Calculated properties

1. Cs2NaInCl6 (space group Fm-3m): DD-r²SCANH with spin-orbit coupling calculated band gap 6.5 eV; vs measured: optical gap 4.9 eV (powder, UV-vis absorption)